First-principles data

crystal; symmetry; case; theory; remark; ω_max(Γ) [cm^-1]; experiment
wurtzite CdSe; P63mc; +3.38% shear strain between [1-100] and [0001]; r2SCAN; without LO-TO splitting; 184; -
cubic barium difluoride; Fm-3m, No. 225; -1.6% biaxial strain in the (110) plane; PBEsol; without LO-TO splitting; 255; unstrained BaF2 (fluorite, Fm-3m): highest zone-centre phonon = 240.9 cm⁻¹ (single crystal, 300 K, Raman spectroscopy)
SrSnV2O8; P-3m1, No. 164; -3% biaxial strain in the (11-20) plane; PBEsol; without LO-TO splitting; 976; -
CaBi2O6; P-31m, No. 162; +1% biaxial strain in the (0001) plane, other dimensions held; HSE06; without LO-TO splitting; 588; -
BaCaAsF; P4/nmm, No. 129; -; LDA; without LO-TO splitting; 262; -
Ga3AlSbAs3; P3m1, No. 156; -; r2SCAN; without LO-TO splitting; 361; -
Fe5Ga; C2/m, No. 12; +0.8% uniaxial strain along [010]; PET-OMat-S (machine-learned potential); without LO-TO splitting; 309; -
Ca2PdCuP2; P-6m2, No. 187; -; HISS; without LO-TO splitting; 356; -